Computed values

1. CdPa2O6 (space group #162), without spin polarization: DFT-r2SCAN ρ 8.12 g cm⁻³, cohesive energy 6.53 eV per atom
2. TaNiPd2 (space group #139): DFT-r2SCAN compression modulus 235 GPa
3. Mg2Be3Te5 (space group #4): r2SCAN+rVV10 elastic shear modulus 25 GPa, Young's modulus E 64 GPa
4. AgBi2O6 (space group C2/m): DFT-r2SCAN enthalpy of formation -0.6 eV per atom
5. YCuI4 (space group P4/nbm), (221) surface: r2SCAN+D4 surface energy 0.1 J/m2
6. ThN2 (space group C2/c): DFT-r2SCAN V/N 14 A^3/atom
7. AgIn5S8 (space group #216): DFT-r2SCAN theoretical energy band gap 0.5 eV; vs measured: AgIn5S8 (alloy, Fd-3m): band gap = 1.84 eV (ellipsometry)
8. K16Cd8OTe15 (space group P-1): r2SCAN+rVV10 enthalpy of formation -1.0 eV per atom
9. SrAl2Te4 (space group #70): r2SCAN+rVV10 compression modulus 30 GPa
10. Sr3PtZr2O9 (space group #14): DFT-r2SCAN OER overpotential 0.40 V, ΔG_O* − ΔG_OH* 1.57 eV, ΔG_OH* 0.55 eV, distance of the descriptor ΔG(*O) − ΔG(*OH) from 1.6 eV 0.03 eV
11. Zr3Ir3GaSi2 (space group #189): DFT-PBEsol compression modulus 214 GPa
12. BiCuOI2 (space group #129): HSE06+D3 V/N 24 A^3/atom
13. CaNiO3 (space group #182): DFT-r2SCAN elastic shear modulus 58 GPa, Young's modulus E 151 GPa
14. Y3BiS6 (space group P21/m), (001) surface: DFT-r2SCAN surface energy 0.5 J/m2
15. BaMgI4 (space group I41/a): r2SCAN+rVV10 magnetic moment per atom 0.0 μ_B/atom
16. Na3YIn2S6 (space group #12), (131) surface, atoms: as cut, against: water: band alignment (HSE06, as a correction to r2SCAN) energy difference EC − E(H⁺/H₂) at pH 7 (HSE06, vacuum scale) 1.40 eV, band-edge overpotential for oxygen evolution χ(O₂) at pH 7 (HSE06) 0.45 eV, min(HER margin, OER margin) at pH = 7 from HSE06 0.45 eV